DFT results

compound  symmetry  case  method  remark  result  experiment
Ti2SrPbO6  P4mm  -  PBE+U  doubtful  electron band mass 0.72 mₑ  -
ZnMgO2  R-3m  -0.75% uniaxial deformation along [0001]  GGA-PBEsol  -  calculated smallest direct gap 2.927 eV  ZnMgO2 (alloy, P63mc): band gap 4.5 eV (film)
MoW3S4Se4  Pm  +0.75% uniaxial deformation along [010]  PBE+D3(BJ)  -  atomic volume 19 Å3/atom  -
InGaPSb  Pmm2  -1% isotropic strain within the (001) plane  GGA-PBE  -  lowest optical phonon frequency at Γ (imaginary shown as negative) 53.39 cm⁻¹  -
ZnCd3S4  P-43m  -  GGA-PBE  doubtful  ⟨ε∞⟩ 6.234; orientationally averaged refractive index in the long-wavelength limit 2.497  -
AlGa3In2Sb6  P3m1  -  PET-MAD-S 1.6 (machine-learned potential)  -  compression modulus 46 GPa  -
SnTi2Pb3O9  Pm  +0.75% isotropic strain within the (001) plane  r²SCAN  -  maximum first-shell Ti–neighbour separation r_max 2.273 Å; strain component in the direction normal to (001) -0.517 %  -
Y3Si6N11  P4bm  +0.5% isotropic strain within the (001) plane  GGA-PBEsol  -  atomic volume 12 Å3/atom  -